compound & symmetry & system & theory & remark & highest-frequency Γ mode without LO–TO splitting [cm-1] & expt. \\
\hline
cubic Rb$_{2}$SnH$_{6}$ & Fm$\bar{3}$m & - & PET-OMat-S (machine-learned potential) & without LO-TO splitting & 1511 & - \\
monoclinic CaBiS$_{2}$Br & C2/m & - & r2SCAN+D3(BJ) & without LO-TO splitting & 306 & - \\
tetragonal CuTi$_{2}$As$_{3}$ & P$\bar{4}$m2 & - & PBEsol & without LO-TO splitting & 297 & - \\
tetragonal BaLaZr$_{2}$O$_{5}$ & P4/mmm & - & MACE-MPA-0 (machine-learned potential) & without LO-TO splitting & 501 & - \\
cubic AlNbO$_{4}$ & F$\bar{4}$3m & - & HSE06 & without LO-TO splitting & 1065 & - \\
GaIn3As4 & P2/m & at 3 GPa & r²SCAN & without LO-TO splitting & 208 & - \\
wurtzite MnO & - & - & r²SCAN & not the ground state; without LO-TO splitting & 442 & MnO (rhombohedrally distorted rock salt, type-II antiferromagnetic, Fm-3m): highest zone-centre phonon = 293.6 cm⁻¹ (single crystal, 4.3 K, inelastic neutron scattering) \\
TiPt2O6 & P-31m & - & r²SCAN & without LO-TO splitting & 726 & - \\
Na3ReO4 & I-42m & - & LDA & without LO-TO splitting & 880 & - \\
Zn6S2TeSe3 & P1 & - & r²SCAN & without LO-TO splitting & 308 & - \\
orthorhombic Nb$_{2}$HfC$_{3}$ & Immm & - & PBEsol & without LO-TO splitting & 639 & - \\
tetragonal Zr$_{2}$VAuN & P4/mmm & - & PBEsol & without LO-TO splitting & 716 & - \\
orthorhombic SrN$_{6}$ & Fddd & - & AM05 & without LO-TO splitting & 2137 & - \\
Ta3Ir & Pm-3n & - & BEEF-vdW & without LO-TO splitting & 272 & - \\
tetragonal Ag$_{2}$AuSbTe$_{4}$ & I$\bar{4}$2m & - & PBEsol & without LO-TO splitting & 160 & - \\
triclinic ordered MgAs$_{0.5}$P$_{3.5}$ & P1 & under biaxial strain of +1% in the (001) plane & HSE06 & without LO-TO splitting & 492 & - \\
orthorhombic Hf$_{2}$SnSiO$_{8}$ & Cmm2 & same cell size and shape as Hf$_{2}$SnTiO$_{8}$ & PBEsol & without LO-TO splitting & 735 & - \\
cubic CdSnF$_{6}$ & Fm$\bar{3}$m & under 16 GPa & r²SCAN & without LO-TO splitting & 788 & - \\
Au2ZnSiSe4 & I-4 & - & r²SCAN & without LO-TO splitting & 377 & - \\
rhombohedral In$_{3}$Al$_{2}$P$_{2}$Sb$_{3}$ & R3m & - & GAM & without LO-TO splitting & 411 & - \\
tetragonal Cs$_{2}$ZrBr$_{5}$I & I4mm & under biaxial strain of +0.8% in the (100) plane & PBEsol & without LO-TO splitting & 226 & - \\
monoclinic Cs$_{2}$HgGeS$_{4}$ & C2 & same cell size and shape as Cs$_{2}$HgSnS$_{4}$ & PBEsol & without LO-TO splitting & 379 & - \\
tetragonal SrIrCoB$_{2}$ & I$\bar{4}$m2 & - & r²SCAN & without LO-TO splitting & 674 & - \\
tetragonal Mn$_{2}$CoZn & P4mm & under 2.5 GPa & r²SCAN & without LO-TO splitting & 263 & - \\
LaPdZnGe2 & I-4m2 & -2% biaxial strain in the (110) plane & r²SCAN & without LO-TO splitting & 244 & - \\
Sc2Ni2Ga & Immm & - & PBEsol & without LO-TO splitting & 270 & - \\
tetragonal ordered MgSe$_{0.4}$Te$_{0.6}$ & I$\bar{4}$m2 & - & PBEsol & without LO-TO splitting & 296 & - \\
cubic RuSn & Pm$\bar{3}$m & - & PET-OMAD-S (machine-learned potential) & without LO-TO splitting & 166 & - \\
rhombohedral CsWBr$_{6}$ & R$\bar{3}$m & under biaxial strain of +4.5% in the (0001) plane, other dimensions fixed & HSE06 & without LO-TO splitting & 230 & - \\
TaTe4 & P4/mcc & +1.6% uniaxial strain along [001] & PBEsol & without LO-TO splitting & 180 & - \\
orthorhombic SrNiAgZn$_{2}$ & Cmcm & - & MACE-MPA-0 (machine-learned potential) & without LO-TO splitting & 186 & - \\
monoclinic ScAg$_{3}$As$_{2}$O$_{8}$ & C2/m & +2% [010] uniaxial strain & r²SCAN & without LO-TO splitting & 849 & - \\